Formula & Space group & System & Functional & Conduction band minimum below the vacuum level [eV] & measured \\
\hline
orthorhombic indium monoselenide (0 1 0) & Pnnm, No. 58 & Se-terminated, with In beneath, from the bulk band edges & r²SCAN+rVV10 & 5.26 & InSe (layered, R3m): electron affinity = 4.45 eV (few layers) \\
orthorhombic C$_2$H$_2$AgClN$_2$S$_2$ (0 0 1) & P2$_1$2$_1$2$_1$, No. 19 & H-terminated, with N beneath, from the bulk band edges & r²SCAN+rVV10 & 3.45 & - \\
monoclinic Ba$_2$LaTaO$_6$ (1 1 1) & C2/m, No. 12 & O-terminated, with O and O beneath, from the bulk band edges & HSE06 hybrid DFT & 1.17 & - \\
Cs2CoF6 & Fm-3m & (110) surface, ending in 2 F over Cs2CoF2, from the bulk band edges & r²SCAN+U & 5.92 & - \\
cubic ordered Mg$_{0.75}$Zn$_{0.25}$Se (1 1 0) & P$\bar{4}$3m, No. 215 & Mg$_2$Se$_2$-terminated, with MgZnSe$_2$ beneath, from the bulk band edges & HSE06 hybrid DFT & 3.39 & - \\
O-form diphosphorus pentoxide (1 1 0) & - & O-terminated, with O and P beneath, from the bulk band edges & r2SCAN meta-GGA & 4.52 & - \\
Ag2MgSnS4 & P-42m & (001) surface, ending in half a plane of Ag over 2 S, from the bulk band edges & r2SCAN meta-GGA & 4.46 & - \\
Ba2La2CoTe2O12 & R-3 & (01-15) surface, ending in LaO2 over Ba, from the bulk band edges & r²SCAN+U & 1.78 & - \\
monoclinic palladium selenite (0 0 1) & P2$_1$/m, No. 11 & Se-terminated, with 2 O beneath, from the bulk band edges & HSE06 hybrid DFT & 3.54 & - \\
K2TiF5 & Pnma & (101) surface, ending in 2 K over KF2, from the bulk band edges & r²SCAN+U & 0.88 & - \\
cubic rubidium auride (1 1 0) & Pm$\bar{3}$m, No. 221 & RbAu-terminated, with RbAu beneath, from the bulk band edges & r2SCAN meta-GGA & 2.75 & - \\
CaC2-type barium peroxide (0 0 1) & - & O-terminated, with Ba beneath, from the bulk band edges & HSE06 hybrid DFT & 1.59 & - \\
Al2SiO4F2 & Pnma & (010) surface, ending in F over AlO, from the bulk band edges & HSE06 hybrid DFT & 2.88 & - \\
triclinic C$_{12}$H$_{24}$MgO$_2$ (1 1 1) & P$\bar{1}$, No. 2 & terminated by H (out of H$_6$C$_3$), with H, H$_2$C (out of H$_8$C$_5$), H$_6$C$_4$ (out of H$_8$C$_5$), H, H$_5$C$_3$ (out of H$_6$C$_3$) and HO beneath, from the bulk band edges & HSE06 hybrid DFT & -0.40 & - \\
monoclinic Ba$_2$SnTe$_2$S$_2$ (1 0 $\bar{1}$) & P2$_1$/m, No. 11 & Ba-terminated, with Te beneath, from the bulk band edges & r²SCAN+rVV10 & 3.27 & - \\
tetragonal ordered MgTe$_{0.5}$S$_{0.5}$ (1 0 1) & I$\bar{4}$2d, No. 122 & terminated by a half-occupied layer of Te, with Mg beneath, from the bulk band edges & r²SCAN+rVV10 & 3.32 & - \\
spinel ZnCr2S4 & Fd-3m & (110) surface, ending in half a plane of S over half a plane of Cr, half a plane of S and ZnCrS2, from the bulk band edges & HSE06 hybrid DFT & 4.95 & - \\
tetragonal beryllium selenide (0 0 1) & P4$_2$/mnm, No. 136 & BeSe-terminated, with BeSe beneath, from the bulk band edges & r2SCAN meta-GGA & 2.69 & - \\
Sr2MnZrO6 & Fm-3m & (311) surface, ending in SrO (out of SrO3) over Mn, from the bulk band edges & r²SCAN+U & 2.11 & - \\
orthorhombic FeAlF$_5$ (0 1 1) & Immm, No. 71 & F-terminated, with AlF beneath, from the bulk band edges & r²SCAN+U & 5.97 & - \\
monoclinic Cu$_2$MgSiSe$_2$S$_2$ (3 0 $\bar{1}$) & C2, No. 5 & CuSeS-terminated, with MgSi beneath, from the bulk band edges & HSE06 hybrid DFT & 3.64 & - \\
tetragonal ZnBeGe$_2$N$_4$ (1 0 1) & I$\bar{4}$, No. 82 & terminated by a half-occupied layer of Zn, with N beneath, from the bulk band edges & HSE06 hybrid DFT & 2.70 & - \\
sillimanite (Al$_2$SiO$_5$) & - & (0 0 1) face, AlSiO$_2$-terminated, with 2 O beneath, from the bulk band edges & HSE06 hybrid DFT & 2.64 & - \\
orthorhombic Sr$_3$BiP (1 0 0) & Pnma, No. 62 & terminated by 2 Sr, with Bi beneath, from the bulk band edges & r²SCAN+rVV10 & 1.43 & - \\